DFT results

SevenNet-l3i5+D3(BJ) (machine-learned potential) run on Y2GeSiO7 (space group #8), substitutional chlorine impurity at the oxygen site (site 5 of 5), 1 in 21 finished: energy of substitution = 3.77 eV
r2SCAN+rVV10 run on C (space group Fd-3m), (111) surface, 4.1 Å film, hydrogen-capped (remark: doubtful: it includes the strain energy of another functional's geometry) finished: excess energy per unit surface area vs. the bulk and free H2 molecules = -0.716 J/m²
r2SCAN meta-GGA run on CoNi (space group #227) finished: N(E) within ~0.2 eV of EF = 0.943 states/eV per atom, electron spin polarization in an energy window around EF = -76.60 %, maximum local spin moment = 1.873 μB; vs expt.: CoNi (alloy, Fm-3m): ordered moment 1.8 μB (for Co, neutron diffuse scattering)
GFN1-xTB (tight binding) run on GaAl5As5P (space group #6) finished: mean atomic volume = 21.9 Å³ per atom
PBEsol+D3 run on disilicon dinitride oxide (Si2N2O), (110)-oriented slab, about 14 Å thick finished: ionisation energy = 6.72 eV
r2SCAN meta-GGA run on LiBeIrCu (space group #216), substitutional zinc impurity at the copper site, 1 in 8 finished: energy of substitution = -0.32 eV
DFT-LDA run on Zr2TiSnN4Cl4 (space group #42), 2D sheet, 3 layers (remark: doubtful) finished: ionisation energy = 6.83 eV
DFT-LDA run on chromium (Cr), (111)-oriented slab, about 11 Å thick, with Co for the outermost Cr (remark: doubtful) finished: WF = 4.20 eV
PET-OMat-S (machine-learned potential) run on PtPd2NiSi4 (space group Pm) finished: Voigt–Reuss–Hill shear modulus = 58.23 GPa, E_VRH = 155.0 GPa, largest normal-mode wavenumber at the simulation cell's Brillouin-zone center = 404.4 cm^-1
SCAN run on Sr3Ca5In2Bi2 (space group #42) (remark: doubtful: it includes the strain energy of another functional's geometry) finished: Ca4InBi–Sr4InBi mixing energy (P4mm endmembers as reference) = -20.62 meV per atom
DFT (PBE) run on MgCd2ZnO4 (space group #6), neutral missing cadmium atom (site 2 of 2), 32-atom cell finished: total magnetic moment per cell = 2 μB, maximum local spin moment = 0.357 μB
DFT (PBEsol) run on Hf4CN3 (space group #12), substitutional zirconium impurity at the hafnium site (next to 1 C and 5 N), 6.25% Zr finished: N(E) within ~0.4 eV of EF = 0.262 states/eV per atom
DFT (PBEsol) run on Zr2TaNbN4 (space group #25), substitutional hafnium impurity at the niobium site, 1 in 4 finished: N(E) within ~0.4 eV of EF = 0.339 states/eV per atom
DFT (PBEsol) run on α-gallium oxide (0001) (space group #167), 4.5 Å film finished: ionisation energy = 6.21 eV
PBE+D3(BJ)+SOC run on bismuth (Bi), (0001)-oriented slab, about 8 Å thick, with In for the outermost Bi finished: computed bandgap energy = 0.00 eV
DFT (PBEsol) run on InGa3Se4 (space group #156), substitutional lead impurity at the gallium site (site 3 of 3), 1 in 12 (remark: doubtful: it includes the strain energy of another functional's geometry) finished: energy of substitution = 1.57 eV
AM05 run on CuGaSTe (space group R3m), (11-20) surface, 7.9 Å film (remark: doubtful: it includes the strain energy of another functional's geometry) finished: surface energy = 0.29 J/m²
DFT (PBE) run on Ti2NbN3 (001) (space group #71), 4.6 Å film finished: average nearest-neighbor distance ⟨dNN⟩ = 2.089 Å, vertical distance between the film's topmost and bottommost nuclei = 3.036 Å, closest atom–atom distance = 2.029 Å
DFT (PBEsol) run on WReO6 (space group P4/mmm) finished: cell length a = 5.357 Å, cell length c = 3.785 Å
DFT (PBE) run on NiCuAl (11-20) (space group #156), 4.0 Å film (remark: doubtful: it includes the strain energy of another functional's geometry) finished: surface energy = 1.85 J/m²
DFT (PBE) run on Al3Ni (111) (space group #221), 11.1 Å film finished: surface energy = 0.62 J/m²
DFT-LDA run on antifluorite potassium hexabromoplatinate(IV), (111) surface plane, 5.8 Å film finished: electron affinity = 4.97 eV
DFT (PBEsol) run on La2CuSi3 (space group #187) finished: N(E) within ~0.4 eV of EF = 0.521 states/eV per atom
DFT (PBE) run on Pt3ZnS4O2 (space group #38) finished: mass density = 8.353 g/cm³, average nearest-neighbor distance ⟨dNN⟩ = 2.220 Å, cell length a = 3.488 Å, unit-cell edge length b = 8.394 Å, cell length c = 11.01 Å, average distance from O to its 3 nearest neighbors = 2.152 Å